Calculated properties

- Ba3Zn2As2O2 (R-3m): DD-r2SCANH with spin-orbit coupling calculated bandgap 1.56 eV
- CsMg2Bi2 (I4/mmm): r²SCAN ΔEf -0.48 eV atom⁻¹
- CaSc2O4 (Pnma): r²SCAN volume 11.7 Å^3/atom; vs experiment: volume 11.80 Å³/atom (diffraction)
- Na2PbTeO6 (R-3), element: Te: PBEsol, harmonic PBEsol frequency of the lowest zone-center optical mode (imaginary given as negative) 53 cm⁻¹, highest Γ-point phonon frequency without LO-TO splitting (PBEsol) 704 cm⁻¹, lowest phonon frequency at cell-doubling q-points (PBEsol, negative if imaginary) -23 cm⁻¹, largest imaginary phonon frequency from PBEsol (shown as negative, 0 if none) -23 cm⁻¹, upper edge of the PBEsol phonon spectrum 711 cm⁻¹
- Li2AgBiSe3 (Cc): HSE calculated bandgap 2.34 eV
- perovskite Sc3AlN: r²SCAN resistivity ρ at 300 K 22.6 uOhm cm; vs experiment: Sc3AlN (Pm-3m): resistivity 41.2 μΩ cm (single crystal, film, 295 K)
- Rb3SiF7 (P4/mbm): r²SCAN ΔEf -3.33 eV atom⁻¹
- BaPoO3 (R-3c): HSE ΔEf -1.76 eV atom⁻¹
- Bi2UO6 (P-3m1), temperature: 300: Boltzmann equation in PET-OMat, on a structure that the potential relaxed and DFT didn't MLIP-BTE fraction of phonon thermal conductivity arising from intermode tunneling at 300 K 18 %, τ_4ph⁻¹/τ_tot⁻¹ for heat-carrying phonons at T = 300 K (machine-learned potential, Boltzmann equation) 9 %, MLIP-BTE mean free path Λ50 at 50% thermal conductivity accumulation at 300 K 10.8 nm
- CaAg5P (P4/nmm), compare: mixture: GGA-PBEsol PBEsol equilibrium volume 17.99 Å^3/atom, formation energy calculated with the PBEsol functional -0.302 eV atom⁻¹
- NaZnAsO4 (I-4): GGA-PBEsol ΔEf -1.55 eV atom⁻¹
- V14OsSb (Pm-3m): r²SCAN crystal density 7.75 g cm⁻³, decomposition energy (negative if stable) 36 meV atom⁻¹, cohesive energy 4.90 eV atom⁻¹, density of states at the Fermi level 1.00 per eV per atom